First-principles data

- ordered W0.75Mo0.25S2 (space group Imm2, orthorhombic), P = 2 GPa: rev-vdW-DF2 harmonic mean of the directional hole effective masses 0.647 m_0
- Sn2AgLiTe2F2 (space group P-4m2, tetragonal): PET-MAD-S 1.6 (machine-learned potential) ΔH_f -1.13 eV atom⁻¹
- NiSb4Te7 (space group P-3m1, trigonal), P = 4 GPa: r²SCAN+rVV10 relative volume variation -8.634 %
- MnPdCa (space group Imma, orthorhombic): DFT (PBEsol) (remark: not the ground state) ΔH_f -0.18 eV atom⁻¹
- Ti3ZrS3Se5 (space group Cm): r²SCAN+D3(BJ) volume per atom 21.8 Å³/atom
- ZrSn3S5Te3 (space group P3m1), at 0.5 GPa: rev-vdW-DF2 volume per atom 25.7 Å³/atom
- Ti4MnPd3 (space group P4/mmm): DFT (PBEsol) ΔH_f -0.52 eV atom⁻¹
- Mn2TaHf (space group I4_1/amd, tetragonal): PBEsol+DMFT largest long-lived d-shell local moment in the paramagnetic state 0.259 Bohr magnetons, maximum instantaneous local moment of a d shell 1.827 Bohr magnetons, quasiparticle mass enhancement 1.328
- BiSnAu (space group F-43m, cubic): r²SCAN+rVV10 DOS within ~0.2 eV of E_F 0.356 states/eV per atom, mean Fermi speed 7.052 10⁵ m/s, energy relative to the I4mm phase -67.93 meV/atom
- ordered Mg0.5Zn0.5O (space group Pm, monoclinic): DFT (r2SCAN) ΔH_f -2.30 eV atom⁻¹
- Ir3MoTi2Hf2 (space group I-4m2, tetragonal): PET-MAD-S 1.6 (machine-learned potential) G_H 75.39 GPa, VRH Young's modulus 199.9 GPa, c11 294.8 GPa, c12 132.1 GPa, c13 141.5 GPa, c33 299.2 GPa
- C4H9NO4Se (space group Pc, monoclinic), P = 3 GPa: HSE06+D3(BJ) volume per atom 8.6 Å³/atom
- Mg3Nb2O8 (space group C2/m): DFT (r2SCAN) ΔH_f -3.01 eV atom⁻¹
- MoW5Ta (space group Fmm2, orthorhombic): DFT (r2SCAN) cell parameter a 3.179 angstrom, lattice constant b 4.511 angstrom, c lattice constant 31.46 angstrom, theoretical density 17.61 g/cm3, mean NN distance 2.733 angstrom, shortest Ta nearest-neighbour distance 2.759 angstrom
- MgSc2S4 (space group Fd-3m), +3% uniaxial strain along [001]: PBE0 calculated E_gap 3.29 eV; vs experiment: unstrained MgSc2S4 (Fd-3m): band gap 3.0 eV (powder, 300 K, optical)
- ordered Sc3Ga0.5Al0.5 (space group P-6m2, hexagonal): MACE-MPA-0 (machine-learned potential) frequency of the lowest Γ-point optical mode (negative values denote imaginary frequencies) 89.12 cm⁻¹
- CdLiI3 (space group C2/m, monoclinic), ε_[100] = +1.6%, uniaxial: CAM-B3LYP calculated E_g (direct) 6.781 eV
- Pd2PtFeMn2 (space group P4mm, tetragonal), ε_[110] = -1.5%, uniaxial: LDA (VWN) (remark: not the ground state) DOS within ~0.2 eV of E_F 0.678 states/eV per atom, near-E_F spin polarization -53.06 %, max. atomic spin moment m_s 3.838 Bohr magnetons
- B6P2AsSb3 (space group P3m1, trigonal): DFT (PBEsol) ΔH_f 0.18 eV atom⁻¹
- GeSi8C (space group R3m), on the lattice of SnSi8C: hybrid DFT (HSE06) DOS within ~0.2 eV of E_F 0.023 states/eV per atom
- HgLi2SiSe4 (space group C2, monoclinic): DFT (PBEsol) calculated E_gap 1.95 eV
- Ag2BeGeO4 (space group I-4, tetragonal): SevenNet-0 (machine-learned potential) bulk elastic modulus 111 GPa
- InScO3 (space group R-3, rhombohedral): DFT (PBEsol) static dielectric constant κ 13.5
- wurtzite CdTe: hybrid DFT (HSE06) calculated E_g (direct) 1.599 eV; vs experiment: CdTe (P63mc): band gap 1.47 eV (film, UV-Vis absorption)